Simulation summary

Calculations on GaAlAu (space group No. 216) with MACE-MPA-0 (machine-learned potential) yield a bulk modulus of 87 GPa. With GGA-PBEsol, we obtain for Zn3Pb2S4Se (space group No. 160) a density of 5.519 g/cm³, a mean distance to the nearest neighbour of 2.474 Å, a lattice constant a of 3.920 Å, a lattice constant c of 55.48 Å and a mean distance from the Pb site to its 4 nearest neighbours of 2.808 Å. Calculations on CdZnF4 (space group I41/amd) with DFT-LDA (remark: doubtful: it includes the strain energy of another functional's geometry) yield a formation energy of -2.29 eV per atom. With GGA-PBE, we obtain for cubic perovskite NbCaO3 (space group No. 221) a formation energy of -2.72 eV per atom. Calculations on FeCoMn2B4 (space group Pm) with GGA-PBE yield a density of states within about 0.2 eV of the Fermi level of 0.518 states/eV per atom, a spin polarisation near the Fermi level of -44.26 % and a largest spin moment on one atom of 1.642 μB. Calculations on Hg5S4Se (space group No. 160) with Stillinger-Weber (force field) yield a bulk modulus of 65 GPa. With MACE-MPA-0 (machine-learned potential), we obtain for Ga2FeMnF10 (space group No. 12) a lowest optical phonon at the zone centre (negative if imaginary) of 40.45 cm⁻¹. With GGA-PBE, we obtain for ZrAl4C4 (space group No. 164) (sheared by +1.5% between the [11-20] and [0001] axes) a density of states within about 0.4 eV of the Fermi level of 0.120 states/eV per atom, an energy relative to the unstrained cell of 0.946 meV/atom and a shear stress of 1.708 GPa. Calculations on AlGaN2 (space group No. 160) with PW91 (remark: without LO-TO splitting) yield a highest zone-center phonon frequency of 708 cm⁻¹. Calculations on TaPdGe (space group P4/nmm) (on the lattice of VPdGe) with vdW-DF-cx yield a density of states within about 0.2 eV of the Fermi level of 0.564 states/eV per atom. With r²SCAN0, we obtain for rock-salt ytterbium monoselenide (space group No. 225) a calculated band gap of 1.98 eV. In the lab, it shows a band gap of 1.45 eV (upper end of a quoted experimental range). With DFT-LDA, we obtain for SnSSe (space group No. 164) (-2.4% isotropic strain within the (0001) plane) an energy relative to the unstrained cell of 12.45 meV/atom and a mean in-plane stress, positive in tension of -3.648 GPa. Calculations on GeHf2O6 (space group No. 5) with SevenNet-l3i5 (machine-learned potential) yield a volume of 20.9 Å³ per atom. Calculations on SMoO6 (space group No. 90) with r2SCAN meta-GGA yield a mean electron effective mass of 0.86 electron masses. With DFT-LDA, we obtain for wurtzite magnesia (space group No. 186) (lattice parameters set to ZnO values) a hole mass (harmonic mean over directions) of 0.966 m_e, a shear modulus (Hill average) of 50.75 GPa, a Young's modulus (Hill average) of 135.5 GPa, an elastic constant C11 of 213.3 GPa and an elastic constant C12 of 114.7 GPa. In the lab, unstrained MgO (Fm-3m) shows a Young's modulus of 332 GPa (polycrystal). In the lab, unstrained MgO (rock salt, Fm-3m) shows a shear modulus of 130.3 GPa (single crystal, 300 K, Brillouin light scattering with XRD). With CHGNet 0.3.0 (machine-learned potential), we obtain for Pd2Pt2GeSi3 (space group No. 6) (-3.6% uniaxial deformation along [100], cell otherwise fixed) an energy relative to the unstrained cell of 10.14 meV/atom and a uniaxial stress, positive in tension of -6.139 GPa.